Computed values

* beta-NaS, neutral sulfur vacancy defect, S-rich limit, 32-atom supercell: LAK (remark: doubtful: it includes the strain energy of another functional's geometry) formation energy 1.02 eV
* RuCoSi2Sb2 in R3m, neutral Ru-on-Sb antisite (next to 1 Co, 3 Ru and 6 Si), 24-atom cell, from the pure elements: PBEsol formation energy 0.41 eV
* Ga2Al2SiO8 in C2/m: LDA hole mass (harmonic mean over directions) 3.341 m_e
* In3Ga3Se4Te2 in Cm: revTPSS hole mass (harmonic mean over directions) 0.166 m_e
* MgZn5S3Te3 in Pm, gallium substitutional on zinc (site 2 of 5), 1-in-10 replacement: PBEsol substitution energy 1.16 eV
* 24H-CdI2 in P3m1, freestanding sheet, 1-layer: PBE0@PBE computed band gap 4.10 eV; vs observed: bulk CdI2 (phase not stated): band gap = 3.1 eV (bulk)
* ScAlN2 in R-3m, (11-20) facet, 7.6 Å slab: PET-OMat-S (machine-learned potential) surface energy 2.54 J/m2
* HfTe2 in P-3m1, freestanding sheet, 1-layer: revPBE density of states within about 0.2 eV of the Fermi level 0.282 states/eV per atom
* Hf3S4Se2 in C2/m: HSE06@PBE computed smallest direct gap 1.694 eV
* pyrite-type RuTe2, (001) facet, 6.4 Å slab: PET-MAD-S 1.6 (machine-learned potential) surface energy 0.89 J/m2
* SrYTiB2O7 in R3: revTPSS (remark: doubtful: it includes the strain energy of another functional's geometry) formation energy -2.75 eV/atom
* InGa3PAs2Sb in Pm: MACE-MPA-0 (machine-learned potential) formation energy -0.22 eV/atom
* OsRuAs4 in P2/m, (110) facet, 10.6 Å slab: PBE surface energy 1.27 J/m2
* orthorhombic GeSe: rev-vdW-DF2 volume 23.4 Å³/atom; vs observed: volume = 22.91 Å³/atom (diffraction)
* HfO2, film with its surfaces parallel to the (100) planes, thickness of about 9 Å, with substitution of the outermost Hf by Ti: LDA computed smallest direct gap 1.547 eV
* monoclinic Ni3Se4, sulfur substitutional on selenium (5-fold site), doped with 25% sulfur: r2SCAN lattice constant a 11.84 Å, lattice constant b 3.545 Å, lattice constant c 6.085 Å, mean distance from the doped site to its 5 nearest neighbours 2.384 Å, change in volume per atom -3.857 %
* Mn2FeNi in P4/mmm, (110) facet, 8.0 Å slab: r2SCAN (remark: doubtful) work function 4.40 eV
* CdFeCoSb2P6O24 in R3: PBE+U net magnetic moment 0.26 μB/atom
* MoGeSi in I4mm, (110) facet, 6.9 Å slab: PBEsol surface energy 2.16 J/m2
* marcasite RuP2, neutral ruthenium vacancy defect, Ru-rich limit, 24-atom supercell: vdW-DF2 (remark: doubtful: it includes the strain energy of another functional's geometry) formation energy 3.11 eV
* In2NP, film with its surfaces parallel to the (100) planes, approximately 8 Å thick, indexed in the ordered unit cell, with As on the outermost P sites: HSEsol electron affinity 4.18 eV
* Ge2BiSb3Te8 in Pm, neutral antimony-on-germanium antisite defect (site 1 of 2), relative to the pure elements, supercell of 28 atoms: rev-vdW-DF2 formation energy 0.35 eV
* PdCuSn2 in Pnnm, (010) facet, 14.1 Å slab: RPBE (remark: doubtful: it includes the strain energy of another functional's geometry) surface energy 0.76 J/m2
* Sb2S3, freestanding sheet: PBE0@PBE computed band gap 1.82 eV
* MgCuO3 in R-3, neutral magnesium vacancy defect, relative to the pure elements, supercell of 40 atoms: MACE-MPA-0+D3(BJ) (machine-learned potential) formation energy 7.80 eV
* Mg2Mn2N in Cmmm, copper substitutional on manganese (12-fold site), 1-in-12 replacement: PBE substitution energy -1.18 eV
* 3C-GaP, (110) facet, 9.6 Å slab: HSE06@PBE computed band gap 1.59 eV; vs observed: GaP (F-43m): band gap = 2.24 eV (p-type)
* InGaSe2 in P3m1, germanium substitutional on gallium (site 4 of 4), doped with 25% germanium: PBE+D3(BJ) (remark: doubtful) net spin moment of the cell 0.083 μB, largest spin moment on one atom 0.018 μB
* HfZr4C2N3 in Cm: r2SCAN density of states within about 0.4 eV of the Fermi level 0.235 states/eV per atom
* ZrNCl in R-3m, sheet, 3 layers: LDA hole mass (harmonic mean over directions) 1.280 m_e
* FeB-type TiSi in Pnma: PBE volume 14.9 Å³/atom
* HfSnS2Se2 in Pm: LDA volume 22.9 Å³/atom